Simulation summary

formula, symmetry, system, functional, remark, result, experimental value
hcp Sc, P6₃/mmc, -, r2SCAN meta-GGA, -, mean atomic volume 25 Å³/atom, volume = 24.81 Å³/atom (diffraction)
ordered AgInSe₁.₅S₀.₅, C2, Alᵢ, a hydrogen-like model (on r²SCAN+rVV10's band mass), a hydrogen-like estimate, donor CTL below the CB minimum 0.01 eV, -
RbTlSiS₃, C2/m, -, r2SCAN meta-GGA, -, ε_STH − ε_VBM 1.25 eV; self-trapping energy of the hole polaron 0.387 eV, -
wurtzite-stannite Cu2HgGeS4, Pmn21, -, r²SCANh, -, computed VBM–CBM gap 1.0 eV, band gap = 1.6 eV (high-temperature orthorhombic)
ScTiAs, P4/nmm, (001)-oriented surface, r2SCAN meta-GGA, -, specific surface energy 1.2 J/m^2, -
Pd₆Ag₂S, Cmmm, "(010)-oriented surface, slab: large", the study of adsorption in HSE06+D4 (starting from r²SCAN's structures), -, ΔE_H* (HSE06+D4) -0.81 eV, -
Ag₂SnTe₂S, Cmc2₁, -, r2SCAN meta-GGA, -, shear modulus 13 GPa; E-modulus 35 GPa, -
TmTi₂Pd₉, P4/mmm, (001)-oriented surface, r2SCAN meta-GGA, -, specific surface energy 1.8 J/m^2, -
ScPd₁₂B₆, Cmc2₁, -, "a learned potential, on slabs that it relaxed and DFT didn't", -, "⟨γ⟩_Wulff (MLIP-relaxed slabs, not DFT-relaxed) 1.78 J/m^2; fractional contribution of the dominant facet family to the Wulff surface area, using MLFF-relaxed rather than DFT-relaxed slabs 12 %; Wulff shape flatness (MLIP-relaxed slabs, no DFT relaxation) 1.01; Wulff shape elongation (MLIP-relaxed slabs, no DFT relaxation) 1.02; equilibrium morphology sphericity (slabs optimised by ML potential, not by DFT) 0.98", -
AgZn₂InS₄, I4̄2m, -, r2SCAN meta-GGA, -, shear modulus 23 GPa; E-modulus 63 GPa, -
Hf₃ZrO, C2/m, (001)-oriented surface, RPBE, "on (001), with the saddle 0.08 eV below the gas", "Ea(NH₃(g) dissociative adsorption, RPBE) 0.00 eV", -
PdRu₂Nb₄Te₁₂, C2/m, (201̄)-oriented surface, r²SCAN+rVV10, -, work function Φ 5.1 eV, -
Sr2CuAl7, P-4m2, -, r²SCAN+rVV10, -, elongation of the Wulff shape 1.05; ECS flatness 1; percentage of total facet area from the dominant form in the equilibrium morphology 22 %; Wulff-averaged surface energy 1.10 J/m^2; formation energy of a 5-nanometer particle -0.068 eV atom⁻¹; Wulff crystal sphericity 0.96, -
Ba₅O₄, I4/m, (101)-oriented surface, r2SCAN meta-GGA, -, specific surface energy 0.3 J/m^2, -
BaGa₂As₂, P2₁/c, -, PBEsol-1/2, -, Eg^dir − Eg (PBEsol-1/2) 0.12 eV, -
TlSbO₂, C2/c, (010)-oriented surface, r²SCAN+rVV10, -, χ (semilocal DFT) 3.30 eV; semilocal ionization energy 4.81 eV, -
DyCuIn, P6̄2m, -, r2SCAN meta-GGA, -, shear modulus 45 GPa; E-modulus 115 GPa, -
ordered Hf₀.₂Zr₀.₈N, R3̄m, (011̄2)-oriented surface, r2SCAN meta-GGA, "on (01−12), C next to Zr, H to N and Zr", r2SCAN CH₄(g) dissociative chemisorption barrier 0.812 eV; r2SCAN activation energy for dissociation of adsorbed CH₄ 1.01 eV; transition-state (TS) energy for CH₄ splitting at the r2SCAN level 0.81 eV, -
Hf₂Ti₂N₃, C2/m, dilute Re solute, r2SCAN meta-GGA, -, solution energy of Re 2.26 eV; rhenium solution energy E_sol at saturation 2.75 eV; change in supercell volume due to one Re atom -1.8 Å^3, -
GaSiO₃, P3̄1m, -, r²SCAN+rVV10, -, formation energy from the elements -2.5 eV atom⁻¹, -
Sc₃Pd₂In₃, P6̄2m, -, r2SCAN meta-GGA, -, formation energy from the elements -0.8 eV atom⁻¹, -
Ca₂₃CuF₄₈, Cmmm, -, HSE06 hybrid DFT, -, mean atomic volume 14 Å³/atom, -
stannite-type Cu₂HgSiTe₄, -, (103)-oriented surface, r²SCAN+rVV10, -, specific surface energy 0.5 J/m^2, -
Mg₂GaSbN₄, Pmn2₁, start: r²SCAN, G₀W₀@r²SCAN, -, "smallest direct energy gap from single-shot GW with r²SCAN orbitals and eigenvalues 3.07 eV; energy difference between the lowest direct and fundamental quasiparticle gaps (G₀W₀, r²SCAN starting point) 0.00 eV", -